Simulation summary

formula  space group  system  functional  result  measured
Co2ZnAl  Fm-3m  -  r2SCAN  E_form -0.20 eV per atom  -
CaTa2Ni4  I4/mmm  -  r2SCAN  volume per atom 15.2 Å^3/atom  -
Al₃NiEr₃Ge₂  P6̄2m, #189  -  r2SCAN  volume per atom 18.6 Å^3/atom  volume = 18.65 Å³/atom (295 K, diffraction)
Ge₃O₅  P1, #1  -  r2SCAN  crystal density 4.35 g/cm3; decomposition energy ΔEd (compound minus competing phases) 109 meV per atom; atomization energy per atom 4.83 eV per atom  -
dicopper tin trisulfide (Cu₂SnS₃)  Cc, #9  -  r2SCAN+rVV10  E_form -0.43 eV per atom  formation enthalpy = -264 kJ/mol, or -0.456 eV per atom (from its formation enthalpy from sulphides)
Ga₄Fe₈WV₃  Pm3̄m, #221  -  r2SCAN  compression modulus 165 GPa  -
rock-salt cesium fluoride  Fm3̄m, #225  -  r2SCAN  net magnetic moment μ 0.00 μB/atom  -
MnVTi₂  Fm3̄m, #225  (311) surface plane  r2SCAN  surface energy 2.02 J/m^2  -
IrMgAs₂Se₆  Pca2₁, #29  -  r2SCAN+rVV10  E_form -0.43 eV per atom  -
Ni₆O₇  P1̄, #2  -  r2SCAN+U  E_form -1.08 eV per atom  -
Fe₂Zn₇O₁₀  R3m, #160  -  r2SCAN+U  volume per atom 11.5 Å^3/atom  -
IrSnO₄  Pmma, #51  -  r2SCAN+rVV10  volume per atom 11.2 Å^3/atom  -